First-principles data

PET-OMAD, harmonic, on a structure that the potential relaxed and DFT didn't gives 1T-platinum disulfide (remark: without LO-TO splitting) an ω_max(Γ) of 322 cm⁻¹. Experimentally, PtS2 (P-3m1) has a highest zone-centre phonon of 343 cm⁻¹ (film, Raman).
revPBE predicts that nine-layer rhombohedral barium ruthenate (remark: without LO-TO splitting) has an ω_max(Γ) of 607 cm⁻¹. When BaRuO3 (R-3m) is measured, the highest zone-centre phonon is 625 cm⁻¹ (9-layer polytype, single crystal, 300 K, Raman scattering).
r2SCAN+D4 gives α-sodium thioantimonate (remark: without LO-TO splitting) an ω_max(Γ) of 394 cm⁻¹.
PBE0 gives inverse spinel nickel ferrite (Imma) (remark: without LO-TO splitting) an ω_max(Γ) of 718 cm⁻¹. In the lab, NiFe2O4 (inverse spinel, Fd-3m) shows a highest zone-centre phonon of 704 cm⁻¹ (single crystal, 300 K, polarized Raman spectroscopy).
SCAN predicts that AlTi4N3 MAX phase (remark: without LO-TO splitting) has an ω_max(Γ) of 614 cm⁻¹. Experimentally, it has a highest zone-centre phonon of 592 cm⁻¹ (300 K, Raman scattering).
HSEsol gives stibnite antimony trisulfide (Pnma) (remark: without LO-TO splitting) an ω_max(Γ) of 357 cm⁻¹.
DFT-LDA predicts that delafossite cuprous chromite (remark: without LO-TO splitting) has an ω_max(Γ) of 732 cm⁻¹. As measured, CuCrO2 (R-3m) has a highest zone-centre phonon of 702.7 cm⁻¹ (3-layer polytype, powder, Raman).
PBEsol, harmonic, on the crystal relaxed again in that gives wurtzite cadmium sulfide (remark: without LO-TO splitting) an ω_max(Γ) of 295 cm⁻¹. As measured, CdS (F-43m) has a highest zone-centre phonon of 246 cm⁻¹ (film, 4.1 nm, 100 K, in situ resonant Raman).
HSEsol gives zinc aluminate spinel (remark: without LO-TO splitting) an ω_max(Γ) of 796 cm⁻¹. When it is measured, the highest zone-centre phonon is 758 cm⁻¹ (single crystal, Raman).
r2SCAN+rVV10 predicts that gallium phosphide (remark: without LO-TO splitting) has an ω_max(Γ) of 363 cm⁻¹. When it is measured, the highest zone-centre phonon is 367.3 cm⁻¹ (zinc blende, 300 K, Raman scattering).
rVV10 gives B2 thallium bromide (remark: without LO-TO splitting) an ω_max(Γ) of 45 cm⁻¹. In experiments on it, the zone-centre TO phonon is 43 cm⁻¹ (infrared reflectivity oscillator fit).
r2SCAN+D4 gives frankdicksonite (barium fluoride) (remark: without LO-TO splitting) an ω_max(Γ) of 245 cm⁻¹. As measured, it has a highest zone-centre phonon of 240.9 cm⁻¹ (fluorite, single crystal, 300 K, Raman spectroscopy).
optB86b-vdW predicts that KNb3O8 (Cmcm) (remark: without LO-TO splitting) has an ω_max(Γ) of 968 cm⁻¹.
GGA-PBEsol predicts that erbium phosphate (I4_1/amd) (remark: without LO-TO splitting) has an ω_max(Γ) of 1045 cm⁻¹. Experiment gives it a highest zone-centre phonon of 1058 cm⁻¹ (295 K, micro-Raman).
BEEF-vdW predicts that kyawthuite (bismuth antimonate) (remark: without LO-TO splitting) has an ω_max(Γ) of 700 cm⁻¹. Experiment gives BiSbO4 (C2/c) a highest zone-centre phonon of 783 cm⁻¹ (powder, Raman).
r2SCAN+rVV10 predicts that monoclinic CuO (C2/c) (remark: without LO-TO splitting) has an ω_max(Γ) of 622 cm⁻¹. In the lab, CuO (C2/c) shows a highest zone-centre phonon of 625 cm⁻¹ (monoclinic (tenorite), powder, 300 K, Raman spectroscopy).
vdW-DF2 predicts that rock-salt europium selenide (remark: without LO-TO splitting) has an ω_max(Γ) of 118 cm⁻¹. Experimentally, it has a zone-centre TO phonon of 134 cm⁻¹ (cubic, 2 K, IR measurement).
BEEF-vdW predicts that brucite Mg(OH)2 (P-3m1) (remark: without LO-TO splitting) has an ω_max(Γ) of 3824 cm⁻¹. In experiments on it, the highest zone-centre phonon is 3698 cm⁻¹ (brucite, A2u O-H stretching mode, IR-active).
r2SCAN0 gives silver gallium telluride (I-42d) (remark: without LO-TO splitting) an ω_max(Γ) of 210 cm⁻¹.
GGA-PBE gives trigonal lithium hexafluorozirconate (remark: without LO-TO splitting) an ω_max(Γ) of 554 cm⁻¹.
revPBE+D3 gives M-type hexaferrite BaFe12O19 (remark: D3 may have made this false; without LO-TO splitting) an ω_max(Γ) of 610 cm⁻¹. When BaFe12O19 (M-type hexaferrite (magnetoplumbite), P63/mmc) is measured, the highest zone-centre phonon is 720 cm⁻¹ (film, Raman scattering).
vdW-DF-cx gives MgO (Fm-3m) (remark: without LO-TO splitting) an ω_max(Γ) of 385 cm⁻¹. When it is measured, the highest zone-centre phonon is 401 cm⁻¹ (rocksalt, powder, IR absorption).
r2SCANh gives LiNiPO4 (Pnma) (remark: without LO-TO splitting) an ω_max(Γ) of 1158 cm⁻¹.
PET-MAD, harmonic, on a structure that the potential relaxed and DFT didn't predicts that AgAuTe4 (P2/c) (remark: without LO-TO splitting) has an ω_max(Γ) of 163 cm⁻¹. Experiment gives it a highest zone-centre phonon of 158 cm⁻¹ (300 K, polarized Raman).